{"formula": "HgZnTe2", "sg": "P63mc", "xc": "PET-OMat-S (machine-learned potential)", "formation enthalpy [eV per atom]": -0.30}
{"formula": "Au5HCl4", "sg": "I4/mmm, #139", "case": "at the lattice parameters of Au5HBr4", "xc": "HSE03", "calculated electronic band gap [eV]": 1.04}
{"formula": "sodium tetrathioarsenate", "sg": "P-43m, #215", "case": "at the lattice parameters of Na3TaS4", "xc": "GGA-PBEsol", "remark": "without LO-TO splitting", "highest phonon wavenumber at q = 0 (without LO–TO splitting) [1/cm]": 412}
{"formula": "WGeSi", "sg": "Amm2, #38", "xc": "r²SCAN", "remark": "doubtful", "electronic density of states near the Fermi level (within about 0.4 eV) [states/eV per atom]": 0.144}
{"formula": "BaAl2TiO6", "sg": "P2_1/m, #11", "xc": "rigid-ion Morse (force field)", "Hill shear modulus [GPa]": 42.98, "Young's modulus E in the Hill approximation [GPa]": 109.4}
{"formula": "zirconium(I) bromide", "sg": "R-3m, #166", "xc": "vdW-DF-cx", "remark": "doubtful", "electronic density of states near the Fermi level (within about 0.2 eV) [states/eV per atom]": 0.194}
{"formula": "vacancy-ordered double perovskite Rb2SeBr6", "xc": "SCAN", "calculated direct band gap [eV]": 2.279}
{"formula": "stannic oxide", "sg": "P6_222, #180", "xc": "RPBE+D3", "volume [Å³ per atom]": 23.3, "experimental value": "SnO2 (P42/mnm): volume = 11.92 Å³/atom (diffraction)"}
{"formula": "elemental bismuth", "sg": "I4_1/amd, #141", "xc": "r²SCAN", "lowest optical-branch frequency at the BZ center (negative for an imaginary mode) [1/cm]": 45.20}
{"formula": "Be2ZnF6", "sg": "C222", "case": "+1.6% biaxial strain in the (001) plane", "xc": "GGA-PBEsol", "electron band mass [m₀]": 0.79}
{"formula": "Si4C3Ge", "sg": "P-43m, #215", "xc": "GGA-PBE", "formation enthalpy [eV per atom]": 0.21}
{"formula": "muriate of potash", "sg": "F-43m, #216", "xc": "r²SCAN", "calculated electronic band gap [eV]": 5.25, "experimental value": "KCl (rocksalt, Fm-3m): band gap = 8.4 eV"}
{"formula": "TiMoC", "sg": "I-4m2, #119", "case": "+1% isotropic strain within the (001) plane", "xc": "GGA-PBE", "unit cell dimension a [Å]": 4.309, "cell parameter along the c axis [Å]": 8.495, "ρ [g/cm³]": 6.560, "mean NN distance [Å]": 2.038, "shortest Mo–neighbor distance in the first coordination shell [Å]": 1.993, "longest Mo bond length in the first coordination shell [Å]": 2.159}
{"formula": "InGaAl2O6", "sg": "Cm, #8", "case": "-1.5% isotropic strain within the (010) plane", "xc": "MACE-MPA-0 (machine-learned potential)", "volume [Å³ per atom]": 10.9}
{"formula": "Ti3AlC2", "sg": "P63/mmc", "xc": "PET-OMat-S (machine-learned potential)", "formation enthalpy [eV per atom]": -0.81}
{"formula": "MgPb2S2Se", "sg": "Immm, #71", "case": "-3.6% isotropic strain within the (001) plane", "xc": "revPBE", "E(ε) − E(0) [meV atom⁻¹]": 21.30, "mean biaxial stress (tension positive) [GPa]": -3.844}
{"formula": "NbSiC2", "sg": "P-3m1", "xc": "rev-vdW-DF2", "ρ [g/cm³]": 5.113, "mean NN distance [Å]": 2.020, "unit cell dimension a [Å]": 3.492, "cell parameter along the c axis [Å]": 8.917, "avg. NN distance at the Nb site (3 neighbors) [Å]": 2.023}
{"formula": "TaNb2WP4", "sg": "R3m, #160", "xc": "PET-OMAD-S (machine-learned potential)", "C44 [GPa]": 108.0}
{"formula": "orthorhombic tridymite (silicon dioxide)", "sg": "C222_1, #20", "case": "+3% [010] uniaxial strain", "xc": "HSE06@PBE", "calculated electronic band gap [eV]": 7.38, "experimental value": "unstrained SiO2 (phase not stated): band gap = 9.0 eV (indirect)"}
{"formula": "WMoS2Te2", "case": "two-dimensional crystal, both in-plane lattice constants changed by +3%", "xc": "HSE06@PBE", "calculated direct band gap [eV]": 1.314}
{"formula": "SrPbTiSnO6", "sg": "R3m, #160", "case": "+0.75% [0001] uniaxial strain", "xc": "GGA-PBE", "remark": "doubtful", "reciprocal of the direction-averaged inverse hole effective mass [m₀]": 1.356}
{"formula": "MnCo4Ni3", "sg": "P-4m2, #115", "case": "-2% [001] uniaxial strain", "xc": "GGA-PBEsol", "calculated electronic band gap [eV]": 0.00}
{"formula": "TiMoN2", "sg": "P6_3/mmc, #194", "xc": "GGA-PBEsol", "unit cell dimension a [Å]": 2.834, "cell parameter along the c axis [Å]": 11.09, "ρ [g/cm³]": 7.403, "mean NN distance [Å]": 2.135, "shortest Ti–neighbor distance in the first coordination shell [Å]": 2.126, "longest Ti bond length in the first coordination shell [Å]": 2.126}
{"formula": "Cs3HoBr6", "sg": "Fm-3m, #225", "xc": "GGA-PBEsol", "formation enthalpy [eV per atom]": -1.94}